{"compound": "CsC₈(101̄0) surface", "space_group": "P6/mmm", "system": "4.3 Å thick film", "method": "LDA", "density of states within about 0.2 eV of the Fermi level [states/eV per atom]": 0.202}
{"compound": "tetrataenite (NiFe)", "method": "PET-OMat-S (machine-learned potential)", "formation energy [eV/atom]": -0.1}
{"compound": "FeB-type YNi(010) surface", "space_group": "Pnma", "system": "8.1 Å thick film", "method": "PBEsol", "work function [eV]": 3.5}
{"compound": "LiNbO3-type LiTaO₃", "method": "LDA", "volume [Å³/atom]": 10, "measured": "volume = 10.57 Å³/atom (293 K, diffraction)"}
{"compound": "CeMg2Si2-type BaPd₂As₂", "system": "Sb at the As position (Sb_As), Sb doping level: 25%", "method": "r²SCAN", "lattice constant a [Å]": 4.424, "lattice constant c [Å]": 5.932, "mean distance from the doped site to its 6 nearest neighbours [Å]": 2.778, "change in volume per atom [%]": 4.308}
{"compound": "ordered Mg₀.₇₅Zn₀.₂₅O", "space_group": "Pm3̄m", "system": "neutral O vacancy defect (v_O) (next to 6 Mg), 32-atom simulation cell", "method": "PBE", "calculated widest gap near the Fermi level [eV]": 1.373, "calculated gap between filled and empty levels [eV]": 1.373}
{"compound": "NiAs-type CrTe(101̄0) surface", "system": "7.0 Å thick film", "method": "r²SCAN", "net magnetic moment [μB/atom]": 2.0}
{"compound": "In3Al3SbP2As3", "space_group": "P31m", "method": "PBE", "mean electron effective mass [m_e]": 0.06}